Calculated properties

Formula  Space group  Theory  Static dielectric constant  measured
F<sub>8</sub>HfLi<sub>2</sub>Sr  I-4, #82  r2SCAN  7.8  -
BaMg<sub>2</sub>Se<sub>3</sub>  Cmc2<sub>1</sub>, #36  r2SCAN  8.3  -
BeHfSe<sub>3</sub>  Cmc2<sub>1</sub>, #36  r2SCAN+rVV10  16.5  -
2H-WSe2  P63/mmc  r2SCAN  11.1  static permittivity = 16 (in the basal plane)
CaO<sub>4</sub>U  R-3m, #166  r2SCAN+rVV10  17.5  -
AsO<sub>4</sub>Tb  I4<sub>1</sub>/amd, #141  PBEsol  9.7  -
KAlSiO4  I-4  r2SCAN  5.5  -
AlCaInS<sub>4</sub>  I-4, #82  r2SCAN  12.3  -
C<sub>4</sub>HgN<sub>4</sub>S<sub>4</sub>Sr  I222, #23  r2SCAN  6.9  -
CdI2-type HfS<sub>2</sub>  -  r2SCAN+rVV10  25.2  static permittivity = 23.1 (in the basal plane, infrared reflectivity)
AcSe<sub>2</sub>Tl  R-3m, #166  r2SCAN  19.9  -
NbO<sub>2</sub>Rb  P6<sub>3</sub>/mmc, #194  HSE06  11.8  -
Cs3Ta3O6(BO3)2  P31m  r2SCAN  18.4  -
Li<sub>2</sub>O<sub>11</sub>Si<sub>5</sub>  C2, #5  r2SCAN+rVV10  4.1  -
BaCO<sub>3</sub>  Pmmn, #59  r2SCAN  12.4  BaCO3 (phase not stated): static permittivity = 8.53 (291 K, at 0.2 MHz)
F<sub>6</sub>Na<sub>2</sub>Zr  P-31m, #162  r2SCAN  5.8  -
CsLi4Cl5  Pmc21  r2SCAN  5.5  -
nepheline (AlNaO<sub>4</sub>Si)  -  r2SCAN+rVV10  6.8  static permittivity = 6.2 (nepheline, at 50 Hz)
Be<sub>2</sub>N<sub>2</sub>Sr  I4/mcm, #140  r2SCAN  11.9  -
GaS  C2/m, #12  r2SCAN+rVV10  9.1  GaS (P63/mmc): static permittivity = 8.63 (average over crystal directions)
CsPbBiS3  P21/m  r2SCAN+rVV10  52.3  -
KScSe<sub>2</sub>  R-3m, #166  r2SCAN+rVV10  13.1  -
P<sub>2</sub>SSe<sub>2</sub>  P1, #1  r2SCAN+D4  7.8  -
AgBiO2  P21/m  r2SCAN  22.4  -